CaGa2Se2Te2 (space group Cccm) by PBEsol+D3 (remark: doubtful: it includes the strain energy of another functional's geometry) → E_f -0.82 eV per atom
In4N2PAs (space group P-42m) by r²SCAN → unit-cell parameter a 5.507 Å, unit-cell parameter c 5.477 Å, density ρ 5.930 g/cm^3, average nearest-neighbour interatomic distance 2.317 Å
calcium orthostannate (space group Pnma) by r²SCAN+D3(BJ) → volume per atom 15.3 Å3/atom [experiment: Ca2SnO4 (Pbam): volume 13.02 Å³/atom (diffraction)]
ZnN (space group F-43m) by GGA-PBEsol → volume per atom 11.5 Å3/atom
CuCdI3 (space group C2/m) by r²SCAN+D3(BJ) → isotropic shear modulus μ (Hill approximation) 9.43 GPa, Young's modulus (Voigt–Reuss–Hill average) 24.61 GPa, isotropic Poisson ratio (VRH) 0.304
Mg2SeTe (space group R3m), -1.2% biaxial strain in the (0001) plane by PET-OMat-S (machine-learned potential) → strain energy 1.933 meV per atom, average in-plane stress (σ_xx + σ_yy)/2 (tensile > 0) -0.826 GPa
Ta3CrRu4 (space group Im-3m) by r²SCAN → lowest zone-centre optic mode frequency (negative when imaginary) 82.71 1/cm
In2TeS (space group Pmn21), uniaxial strain ε = +2% along [001] by r²SCAN → strain energy 2.525 meV per atom, applied uniaxial stress (σ > 0 for tension) 1.349 GPa
KSrMgIn (space group F-43m) by GGA-PBEsol → elastic stiffness c44 18.85 GPa, free-carrier plasma energy averaged over all directions 3.916 eV, orientation-averaged ρλ product 16.24 10⁻¹⁶ Ω m², isotropic Poisson ratio (VRH) 0.321
TiVRhPt (space group Pmmm) by LDA → volume per atom 13.8 Å3/atom
molybdenum mononitride (space group P63/mmc), uniaxial strain ε = +0.75% along [0001] by AM05 → DOS near E_F (about ±0.2 eV) 0.376 states/eV per atom, strain energy 1.184 meV per atom, applied uniaxial stress (σ > 0 for tension) 5.485 GPa
AgBiF4 (space group I41/amd), +0.8% biaxial strain in the (001) plane by PBEsol+D3 → computed band gap 2.71 eV
NiCu7 (space group Fm-3m) by PET-OMat-S (machine-learned potential) → longitudinal sound velocity v_l (polycrystalline) 5.017 km s⁻¹, S-wave velocity of the polycrystalline material 2.487 km s⁻¹, Debye temperature from elastic constants 366.9 K
Ta3NbW4 (space group P4/mmm) by GGA-PBEsol → lowest zone-centre optic mode frequency (negative when imaginary) 52.95 1/cm, phonon-limited basal-plane resistivity at 300 K 5.341 μΩ·cm, c-axis ρ_e-ph at 300 K 6.429 μΩ·cm, electron-phonon mass enhancement parameter λ 0.345, mean free path l_e of conduction electrons at 300 K 13.49 nm
Bi4SSeTe4 (space group Pm) by PET-OMAD-S+D3(BJ) (machine-learned potential) → lowest zone-centre optic mode frequency (negative when imaginary) 38.09 1/cm
Sc3ZnO (space group Pm-3m) by GGA-PBEsol → volume per atom 16.0 Å3/atom
Rb2LiIrI5Br (space group Cm) by HSE (remark: doubtful: it includes the strain energy of another functional's geometry) → energy of mixing ΔE_mix (reference states: Rb2LiIrBr6 and Rb2LiIrI6, both in space group P-3m1) 1.831 meV per atom
SrGaB2S2O4 (space group P-1) by r²SCAN → mean shortest distance from S to any other atom 1.938 Å
SrSn4Se3S2 (space group Immm) by HSE (remark: doubtful: it includes the strain energy of another functional's geometry) → energy of mixing ΔE_mix (reference states: SrSn4Se5 and SrSn4S5, both in space group Immm) -0.111 meV per atom
Ga2S2Se (space group Cc) by HSE → computed band gap 2.85 eV
In4NP2As (space group Pmm2) by GGA-PBEsol → S-wave velocity of the polycrystalline material 2.417 km s⁻¹, Debye temperature from elastic constants 282.6 K
Ag2CuMg (space group Pmm2) by GGA-PBEsol → volume per atom 15.8 Å3/atom
LiRbNa2S2 (space group P4mm) by r²SCAN → E_f -1.16 eV per atom
Ag2Al (space group Cmmm) by HSE → lowest zone-centre optic mode frequency (negative when imaginary) 71.82 1/cm
Ga3AsSb2 (space group I-4m2) by GGA-PBEsol → volume per atom 26.5 Å3/atom
LaLuCu2O2Se2 (space group P4mm) by HSE → computed band gap 2.13 eV
Sn3TeS2Se3 (space group P3m1) by r²SCAN+rVV10 (remark: doubtful: it includes the strain energy of another functional's geometry) → E_f -0.42 eV per atom
In2Al3P5 (space group Imm2), in the In2Al3As5 lattice by HSE → computed E_g (direct) 2.074 eV
BaMgOS (space group P63mc) by PBEsol+U → Debye temperature from elastic constants 296.9 K
BaZrN2 (space group P4/nmm), at 4 gigapascals by GGA-PBEsol (remark: doubtful) → ⟨ε_∞⟩ 8.328, directionally averaged long-wavelength refractive index 2.886
CsRbNa4Cu2S4 (space group Cmmm) by BEEF-vdW → computed band gap 1.97 eV
SrCu3O4 (space group Cmmm), uniaxially strained by -1.5% along [010], zero transverse strain by GGA-PBEsol (remark: doubtful) → lowest zone-centre optic mode frequency (negative when imaginary) 121.3 1/cm